Calculated properties

CuInSn (R-3m) by r2SCAN → volumetric mass density 7.696 g/cc, average nearest-neighbor distance ⟨dNN⟩ 2.731 Å, unit cell dimension a 4.493 Å, unit-cell edge length c 22.00 Å, closest interatomic contact involving tin 2.723 Å
SrNiAgGa (R3m) by r2SCAN → volumetric mass density 6.195 g/cc, average nearest-neighbor distance ⟨dNN⟩ 2.681 Å, unit cell dimension a 4.326 Å, unit-cell edge length c 16.07 Å, mean Ag-site bond distance (CN = 6) 2.637 Å
YCo3B2 (P6/mmm) by r2SCAN → volumetric mass density 7.457 g/cc, average nearest-neighbor distance ⟨dNN⟩ 2.203 Å, unit cell dimension a 4.999 Å, unit-cell edge length c 2.956 Å, mean Y-site bond distance (CN = 20) 2.904 Å [measured: a = 5.031, c = 3.036 Å (polycrystal, powder XRD)]
Te2O2SeS (Pm) by r2SCAN+D3(BJ) → volumetric mass density 5.581 g/cc, average nearest-neighbor distance ⟨dNN⟩ 2.143 Å, mean Se–neighbor distance (2 nearest neighbors) 2.622 Å, mean S–neighbor distance (2 nearest neighbors) 2.516 Å
InAl4AsSb4 (R3m) by r2SCAN → volumetric mass density 4.458 g/cc, average nearest-neighbor distance ⟨dNN⟩ 2.627 Å, unit cell dimension a 4.359 Å, unit-cell edge length c 53.28 Å, mean In-site bond distance (CN = 4) 2.707 Å
LaPdGeC (P4/nmm) by r2SCAN → volumetric mass density 7.432 g/cc, average nearest-neighbor distance ⟨dNN⟩ 2.190 Å, unit cell dimension a 4.030 Å, unit-cell edge length c 9.080 Å, average first-shell bond length around the C site 1.877 Å
AuSn (P2/m) by PBEsol → volumetric mass density 12.42 g/cc, average nearest-neighbor distance ⟨dNN⟩ 2.996 Å, unit cell dimension a 3.491 Å, lattice constant b 3.362 Å, unit-cell edge length c 3.597 Å, β angle of the conventional unit cell 91.19 deg [measured: AuSn (δ, NiAs type, P63/mmc): density = 11.74 g/cm³]
CaY3 (P4/mmm) by r2SCAN → volumetric mass density 3.595 g/cc, average nearest-neighbor distance ⟨dNN⟩ 3.579 Å, unit cell dimension a 3.677 Å, unit-cell edge length c 10.48 Å, closest interatomic contact involving yttrium 3.546 Å
Pt3Te2 (R32) by r2SCAN → volumetric mass density 13.13 g/cc, average nearest-neighbor distance ⟨dNN⟩ 2.659 Å, unit cell dimension a 6.762 Å, unit-cell edge length c 8.054 Å, mean Pt-site bond distance (CN = 8) 2.781 Å
SrCuP (F-43m) by HSE06 → volumetric mass density 4.266 g/cc, average nearest-neighbor distance ⟨dNN⟩ 2.845 Å, unit cell dimension a 6.570 Å, mean Sr-site bond distance (CN = 4) 2.845 Å
AgCuHgSnSe4 (I-4) by r2SCAN → volumetric mass density 6.355 g/cc, average nearest-neighbor distance ⟨dNN⟩ 2.493 Å, unit cell dimension a 6.009 Å, unit-cell edge length c 11.67 Å, mean Sn-site bond distance (CN = 4) 2.582 Å
HfTiPd2W2 (Imm2) by r2SCAN → volumetric mass density 13.12 g/cc, average nearest-neighbor distance ⟨dNN⟩ 2.681 Å, unit cell dimension a 5.043 Å, lattice constant b 5.206 Å, unit-cell edge length c 7.783 Å, mean Pd-site bond distance (CN = 6) 2.640 Å
SrLaNi2Sb2 (P-3m1) by r2SCAN → volumetric mass density 6.606 g/cc, average nearest-neighbor distance ⟨dNN⟩ 2.787 Å, unit cell dimension a 4.359 Å, unit-cell edge length c 8.976 Å, mean Ni-site bond distance (CN = 3) 2.522 Å
Nb8Cu2AlIn (P422) by r2SCAN → volumetric mass density 8.111 g/cc, average nearest-neighbor distance ⟨dNN⟩ 2.626 Å, unit cell dimension a 6.346 Å, unit-cell edge length c 5.145 Å, mean In–neighbor distance (10 nearest neighbors) 2.764 Å, mean Al–neighbor distance (10 nearest neighbors) 2.637 Å
CaCo2SiPb (I4mm) by r2SCAN → volumetric mass density 7.308 g/cc, average nearest-neighbor distance ⟨dNN⟩ 2.457 Å, unit cell dimension a 3.990 Å, unit-cell edge length c 11.22 Å, mean Pb-site bond distance (CN = 4) 2.573 Å
MgGa4As4Se (R3m) by HSE06 → volumetric mass density 4.793 g/cc, average nearest-neighbor distance ⟨dNN⟩ 2.471 Å, unit cell dimension a 4.038 Å, unit-cell edge length c 50.17 Å, mean Ga-site bond distance (CN = 4) 2.467 Å
W2InGaO8 (Imm2) by r2SCAN → volumetric mass density 8.313 g/cc, average nearest-neighbor distance ⟨dNN⟩ 1.960 Å, unit cell dimension a 6.591 Å, lattice constant b 6.593 Å, unit-cell edge length c 6.253 Å, mean W-site bond distance (CN = 6) 1.970 Å
Ag4Zn2Si2Se3S5 (P1) by r2SCAN → volumetric mass density 4.793 g/cc, average nearest-neighbor distance ⟨dNN⟩ 2.287 Å, unit cell dimension a 6.543 Å, lattice constant b 7.163 Å, unit-cell edge length c 7.510 Å, mean S–neighbor distance (4 nearest neighbors) 2.399 Å
Ba3Mg2ZnCu6 (C2/m) by r2SCAN → volumetric mass density 5.229 g/cc, average nearest-neighbor distance ⟨dNN⟩ 2.687 Å, unit cell dimension a 7.727 Å, lattice constant b 13.41 Å, unit-cell edge length c 6.117 Å, β angle of the conventional unit cell 114.6 deg
Sb4S2Te3Se (Pm) by r2SCAN+D3(BJ) → volumetric mass density 5.803 g/cc, average nearest-neighbor distance ⟨dNN⟩ 2.843 Å, unit cell dimension a 7.136 Å, lattice constant b 4.110 Å, unit-cell edge length c 10.16 Å, β angle of the conventional unit cell 103.4 deg
Hf2Ta2CN (Cmmm) by r2SCAN → volumetric mass density 14.02 g/cc, average nearest-neighbor distance ⟨dNN⟩ 2.170 Å, unit cell dimension a 7.175 Å, lattice constant b 7.662 Å, unit-cell edge length c 3.210 Å, mean Ta-site bond distance (CN = 3) 2.155 Å
ordered Mg0.4Zn0.6 (R-3m) by PBEsol → volumetric mass density 4.702 g/cc, average nearest-neighbor distance ⟨dNN⟩ 2.759 Å, unit cell dimension a 3.014 Å, unit-cell edge length c 32.95 Å, mean Zn-site bond distance (CN = 12) 2.895 Å
Ti2NbSn (P4/mmm) by r2SCAN → volumetric mass density 7.019 g/cc, average nearest-neighbor distance ⟨dNN⟩ 2.850 Å, unit cell dimension a 3.432 Å, unit-cell edge length c 6.174 Å, mean Sn-site bond distance (CN = 14) 3.096 Å
Cu5NiSn2 (I4/mmm) by r2SCAN → volumetric mass density 9.294 g/cc, average nearest-neighbor distance ⟨dNN⟩ 2.662 Å, unit cell dimension a 5.323 Å, unit-cell edge length c 7.740 Å, mean Ni–neighbor distance (12 nearest neighbors) 2.687 Å, mean Cu–neighbor distance (12 nearest neighbors) 2.687 Å